Calculations on BaRh2Ga2 [Fddd] with DFT-r2SCAN yield an intraband plasma frequency of 0.83 eV, a root-mean-square Fermi velocity of 3.42 ×10⁵ m/s, a resistivity–mean free path product (ρλ) of 273 ×10⁻¹⁶ Ω m², a minimum plasma frequency of 0.66 eV, a maximum plasma frequency of 0.94 eV and a product of resistivity and electron mean free path along the most favourable axis of 220 ×10⁻¹⁶ Ω m².

Calculations on La$_2$AgGa$_7$ [P4mm] with DFT-r2SCAN yield a 5d orbital population per La atom (occupied states) of 2.1, an occupied La 5d band center relative to the Fermi level of -2.66 eV, a 4f orbital population per La atom (occupied states) of 0.2, an occupied La 4f band center relative to the Fermi level of -1.55 eV, a 4d orbital population per Ag atom (occupied states) of 9.6 and an occupied Ag 4d band center relative to the Fermi level of -5.76 eV.

With DFT-r2SCAN, we obtain for PtSi [I4/mcm] a cell volume per atom of 19.6 Å^3/atom. As measured, PtSi (Pnma) has a volume of 14.79 Å³/atom (diffraction).

Calculations on Yb$_2$MgOsO$_6$ [R$\bar{3}$] with DFT-r2SCAN yield a cell volume per atom of 11.6 Å^3/atom.

With r²SCAN+rVV10, we obtain for Cm$_4$O$_3$Br$_4$ [Pmm2] a ΔH$_f$ of -2.77 eV per atom.

Calculations on TlCoMnS3 [P21/m] with DFT-r2SCAN yield a cell volume per atom of 22.3 Å^3/atom.

Calculations on vanadium tetraphosphide (VP$_4$) [C2/c] with DFT-r2SCAN yield a calculated band-gap energy of 0.00 eV.

Calculations on ZrNb$_2$Sb [Cmcm] with DFT-r2SCAN yield a V$_{zz}$ at the Zr nucleus of -5.57 ×10²¹ V/m², an electric field gradient asymmetry η at the zirconium nucleus of 0.55, an absolute value of eQV_zz/h at the zirconium nucleus of 23.7 MHz, a highest Zr NQR frequency of 6.76 MHz, a V$_{zz}$ at the Sb nucleus of 1.67 ×10²¹ V/m² and an electric field gradient asymmetry η at the antimony nucleus of 0.40.

With r²SCAN+rVV10, we obtain for YScSbSe [R3m] a real part ε$_1$ of the complex permittivity for 633 nm light of 5.8 and an imaginary part of the dielectric function at 633 nm of 11.

With DFT-r2SCAN, we obtain for Sr$_2$MnPt$_3$Si$_4$ [P$\bar{4}$m2] a ρλ along the worst axis of 70.3 ×10⁻¹⁶ Ω m² and a current spin polarisation P of 11 %.

Calculations on Cs$_2$Sc$_2$HfSe$_6$ [C2/m] with r²SCAN+rVV10 yield an E$_{hull}$ of 0.0 meV atom⁻¹, an E$_{coh}$ per atom of 4.81 eV per atom, a ρ$_{calc}$ of 5.02 g/cm3 and a ΔH$_f$ (incl. SOC) of -1.817 eV per atom.

With DFT-r2SCAN, we obtain for CsLaPdO$_3$ [C2/m] a hole effective mass along b of 1.2 m0 and a c-axis hole effective mass of 6.4 m0.

Calculations on Sr$_6$ZnBi$_2$ [P$\bar{6}$2m] with r²SCAN+rVV10 yield a logarithmic derivative of the magnetic moment with respect to volume of 0.30 and a B of 26.3 GPa.

With DFT-HSE06, we obtain for Cs$_2$SrPa$_2$O$_7$ [I4/mmm] a calculated band-gap energy of 5.06 eV.

Calculations on Ba$_6$Sr$_2$Cu$_7$CoO$_{24}$ [Pmm2] with DFT-r2SCAN yield a mean net atomic charge of Ba from Bader analysis of 1.59 e, a mean net atomic charge of Sr from Bader analysis of 1.64 e, a mean net atomic charge of Cu from Bader analysis of 1.38 e, a mean net atomic charge of Co from Bader analysis of 1.74 e and a mean net atomic charge of O from Bader analysis of -1.01 e.

Calculations on AgBiO(SeO$_4$) [C2/c] with DFT-r2SCAN yield a V$_{zz}$ at the Se nucleus of 1.25 ×10²¹ V/m² and an electric field gradient asymmetry η at the selenium nucleus of 0.26.